compound; space group; system; theory; remark; result; measured
KMnF3; P21/m; (100) surface, 8.8 Å film; r2SCAN; not the ground state; electron affinity (EA) 2.10 eV; -
Cu7GaAl4; P-1; -; r2SCAN; -; "lattice constant a 4.643 angstrom; lattice parameter b 5.182 angstrom; lattice parameter c 6.504 angstrom; theoretical density 6.776 g cm⁻³; nearest-neighbor distance averaged over all atoms 2.530 angstrom; shortest interatomic distance d_min 2.500 angstrom"; -
ZrPt2Se4Te2; Cm; -; r2SCAN+D3(BJ); doubtful: the gap is so narrow that the bands may be crossed or inverted; calculated minimum direct band gap 0.363 eV; -
Al5InP2As4; Pm, no. 6; -; r2SCAN; -; "calculated widest band gap in the vicinity of the Fermi level 1.361 eV; calculated E_gap (HOMO-LUMO) 1.361 eV"; -
lead(II) iodide; -; tin substitutional on lead in a sheet, site fraction 1/12; HSE06; -; electron affinity (EA) 3.72 eV; -
Al2PtBa(11-20) surface; R3m, no. 160; thickness t = 6.5 Å; HSE06; -; electron work function 3.02 eV; -
Al6ZrSc2(10-10) surface; P6/mmm, no. 191; thickness t = 19.9 Å; r2SCAN; -; electronic density of states near the Fermi level (within about 0.2 eV) 0.412 states/eV per atom; -
bcc vanadium(10-11) surface; -; thickness t = 10.2 Å; r2SCAN; -; electronic density of states near the Fermi level (within about 0.2 eV) 1.540 states/eV per atom; -
CsAsH; C2/m, no. 12; -; PET-OMAD-S (machine-learned potential); -; frequency of the lowest Γ-point optical mode (negative values denote imaginary frequencies) 45.15 cm⁻¹; -
NiNb3Se6; P6_322, no. 182; gallium substitutional on nickel, site fraction 1/4; HSE06; not the ground state; "total spin moment per cell 5.261 Bohr magnetons; maximum site-projected spin moment 1.415 Bohr magnetons"; -
TiAl3-type Pd3In; I4/mmm; Ag substituting for Pd (site 1 of 2), 1 in 24; PBEsol; -; electronic density of states near the Fermi level (within about 0.4 eV) 0.506 states/eV per atom; -
AgRb2PS4(100) surface; P-1, no. 2; thickness t = 11.5 Å; r2SCAN; -; calculated bandgap energy 2.77 eV; bulk AgRb2PS4 (P-1): band gap = 2.6 eV (298 K, diffuse reflectance)
HgCu2GeSe2Te2; C2, no. 5; cadmium substitutional on mercury, site fraction 1/4; r2SCAN; -; substitutional energy -0.79 eV; -
V2Ta3C5; R-3m, no. 166; neutral missing tantalum atom (site 1 of 2), 40-atom host supercell; r2SCAN; -; electronic density of states near the Fermi level (within about 0.4 eV) 0.339 states/eV per atom; -
A15 SnMo3; Pm-3n, no. 223; lutetium substitutional on molybdenum, site fraction 1/24; PBEsol; -; electronic density of states near the Fermi level (within about 0.4 eV) 0.558 states/eV per atom; -
ZnSe; Pmmn; (010) surface, 12.3 Å film; r2SCAN; -; ionisation energy 5.85 eV; ZnSe (F-43m): ionisation energy = 6.7 eV (approximate)
Si2CN4; Pc; Te substituting for N (3-fold site), 1 in 16; HSE06; -; "calculated widest band gap in the vicinity of the Fermi level 1.900 eV; calculated E_gap (HOMO-LUMO) 1.900 eV; total spin moment per cell 1 Bohr magnetons; maximum site-projected spin moment 0.251 Bohr magnetons"; -
WZnCd2O6(010) surface; P2_1/c, no. 14; thickness t = 8.2 Å; PBEsol; -; specific surface energy 0.90 J m⁻²; -
BiIn6Sb2Se3; C2/m, no. 12; -; r2SCAN; -; "transverse sound velocity v_t of the polycrystalline aggregate 2.025 km s⁻¹; θ_D from elastic constants 224.0 K"; -
NiPtTa4(101) surface; P4/mcc, no. 124; thickness t = 3.9 Å; r2SCAN+rVV10; -; specific surface energy 3.03 J m⁻²; -
Ag2SrGeS4; Pmn2_1, no. 31; -; SevenNet-l3i5 (machine-learned potential); -; volume per atom 25.1 Å^3/atom; -
Ag2S3(100) surface; Fdd2, no. 43; thickness t = 12.0 Å; r2SCAN+D3(BJ)-ATM; -; specific surface energy 0.59 J m⁻²; -
ScTiP; P4/nmm; (100) surface, 13.0 Å film; rev-vdW-DF2; -; electronic density of states near the Fermi level (within about 0.2 eV) 1.110 states/eV per atom; -
MgCa2PAs; Cmc2_1, no. 36; neutral missing phosphorus atom, pure-element reservoirs, 30-atom supercell; LDA; doubtful: it includes the strain energy of another functional's geometry; formation energy E_f 3.69 eV; -
SrCu2Se2; P-3m1; (11-20) surface, 6.2 Å film; r2SCAN; -; ionisation energy 3.69 eV; -
AlGaScN3; Cmc2_1, no. 36; neutral scandium interstitial, 24-atom host supercell; DD-r2SCANH; doubtful; calculated widest band gap in the vicinity of the Fermi level 1.332 eV; -
Ni2SbTe3; P-3m1, no. 164; gallium substitutional on nickel (next to 6 Te), site fraction 1/12; r2SCAN; -; "lattice constant a 7.794 angstrom; lattice parameter c 5.310 angstrom; average distance from the impurity site to the 6 nearest atoms 2.812 angstrom; ΔV_atom/V_atom 2.056 %"; -
AgAu3Sn; C2/c; (001) surface, 9.7 Å film; PBEsol; -; calculated bandgap energy 0.00 eV; -
Ni7Pd; R-3m, no. 166; -; MS-PBEl; -; "electronic density of states near the Fermi level (within about 0.4 eV) 1.115 states/eV per atom; DOS spin polarization near E_F -70.35 %; maximum site-projected spin moment 0.801 Bohr magnetons"; -
ordered In0.25Al0.75As0.125P0.125Sb0.75; Cm, no. 8; -; SCAN+rVV10; doubtful: it includes the strain energy of another functional's geometry; ΔH_f -0.22 eV per atom; -
K2IrBr6; Fm-3m; (111) surface, 5.9 Å film; r2SCAN; -; electron work function 6.16 eV; -
half-Heusler ZrNiGe; F-43m; -; MACE-MPA-0+D3(BJ) (machine-learned potential); -; volume per atom 16.6 Å^3/atom; -